Measurements on undoped MgGeO3 (Pbca) find an optical gap of 5.68 eV (polycrystal, 295 K, diffuse reflectance). According to HSE06, a molybdenum-on-germanium substitution (Mo_Ge) in post-perovskite MgGeO3 (1 in 6) has a calculated widest gap near the Fermi level of 2.142 eV, a calculated gap between filled and empty levels of 2.142 eV and a net spin moment of the cell of 2 μB.
According to LDA, the (110) Ca3SnSe4 surface (No. 123) (14.7 Å film) has an ionization potential of 4.17 eV.